YNi2 (space group Fd-3m), compare: elements by RPBE → volume in RPBE 15.96 Å³ per atom, formation energy in RPBE -0.410 eV per atom [experiment: volume 15.26 Å³/atom (diffraction)]
sodium beryllate (Na2BeO2) (space group Ibam), compare: mixture by RPBE → volume in RPBE 11.10 Å³ per atom, formation energy in RPBE -1.745 eV per atom [experiment: Na2BeO2 (P21): volume 11.89 Å³/atom (diffraction)]
Cu3CdAs4 (space group I-42m), compare: mixture by RPBE → volume in RPBE 22.90 Å³ per atom, formation energy in RPBE 0.242 eV per atom